Simulation summary

compound & symmetry & case & lab value & theory & remark & result \\
\hline
spinel mercury indium sulfide & - & - & smallest direct gap 1.75 eV (optical reflection) & PBE+D3 & - & calculated smallest direct band-gap energy E$_{g}$,dir 0.75 eV \\
Ba2ZrS4 & I4/mmm & - & a = 4.854, c = 15.911 Å (single crystal, 100 K, single-crystal X-ray diffraction) & r2SCAN meta-GGA & - & unit cell dimension a 4.981 Å; unit cell dimension c 15.828 Å \\
orthorhombic Cu1 K2 Nb1 S4 & Fddd, #70 & - & - & rev-vdW-DF2 & - & ΔH$_{f}$ -1.11 eV/atom \\
monoclinic tungsten dioxide & - & - & volume 11.09 Å³/atom (diffraction) & r2SCAN meta-GGA & - & cell volume per atom 11.1 Å3/atom \\
inverse spinel cobalt gallate & Imma, #74 & using r2SCAN+D4 cell and atomic positions & CoGa2O4 (spinel, Fd-3m): refractive index 1.999 (single crystal, at 600 nm, ellipsometry) & HSE06 hybrid DFT & on the structure from r²SCAN+D4, of the electrons alone, at long wavelengths & refr. index 1.97; birefringence magnitude 0.0211 \\
monoclinic copper germanium sulfide & Cc, #9 & - & - & r2SCAN+D3 & - & cell volume per atom 18.0 Å3/atom \\
fcc aluminum & - & - & a = 4.05 Å (fcc, 298 K, X-ray diffraction) & r2SCAN+D3 & - & unit cell dimension a 3.967 Å \\
orthorhombic S3 Sn1 Zr1 & Pnma, #62 & - & highest zone-centre phonon 331.5 cm⁻¹ (single crystal, 5 K, Raman) & DFT (PBE) & without LO-TO splitting & maximum zone-center phonon frequency (no LO-TO splitting) 319 1/cm \\
B1 rubidium fluoride & - & - & formation enthalpy -549 kJ/mol (298 K) & DFT (PBEsol) & - & ΔH$_{f}$ -2.66 eV/atom \\
trigonal Bi4 Ge1 Te7 & P$\bar{3}$m1, #164 & - & - & HSE06+D3 & - & cell volume per atom 31.2 Å3/atom \\
perovskite potassium magnesium trifluoride & - & - & electronic permittivity 2.04 (cubic perovskite) & r2SCAN meta-GGA & - & optical dielectric constant 2.01 \\
trigonal In2 S6 Zn3 & P3m1, #156 & r2SCAN+rVV10 optimized structure & band gap 2.8 eV (optical absorption) & PBE0 & - & calculated smallest direct band-gap energy E$_{g}$,dir 1.38 eV \\